We ran PBE on trigonal AlInCu2O4 (P-3m1) (pressurized to 3 GPa) and found that its V/N is 12.0 Å^3/atom.

We ran PBEsol on tetragonal ZrHfBa2O6 (P4/mmm) (at the lattice parameters of Pb2HfZrO6) (remark: doubtful) and found that its harmonic mean of the directional hole effective masses is 1.222 m0.

We ran PBE on monoclinic Zn2Mg5O7 (C2/m) (-1.5% (100) biaxial strain) and found that its longest O bond length in the first coordination shell is 2.173 Å and its strain along the (100) plane normal is 0.888 %.

We ran PBEsol on hexagonal aluminum nitride (P63/mmc) (-0.75% uniaxial strain parallel to [11-20]) (remark: without LO-TO splitting) and found that its highest phonon wavenumber at q = 0 (without LO–TO splitting) is 787 1/cm. When AlN (F-43m) is measured, the highest zone-centre phonon is 646 cm⁻¹ (film, infrared spectroscopic ellipsometry).

We ran PBEsol on rhombohedral CuNaCl2 (R-3m) and found that its V/N is 18.4 Å^3/atom.

We ran GW (G0W0 from PBE) on trigonal Al2InAs3 (P3m1) (uniaxially strained by +2.4% along [0001], zero transverse strain) and found that its calculated minimum vertical band gap is 1.057 eV.

We ran PBE on a 2D form of WPI (-3% in-plane biaxial strain) (remark: without LO-TO splitting) and found that its highest phonon wavenumber at q = 0 (without LO–TO splitting) is 296 1/cm.

When tetragonal Cd2Sn3MgO6 (P4mm) (pressurized to 3 GPa) is calculated with r2SCAN (remark: doubtful: the gap is so narrow that the bands may be inverted), the harmonic mean of the directional hole effective masses is 0.685 m0.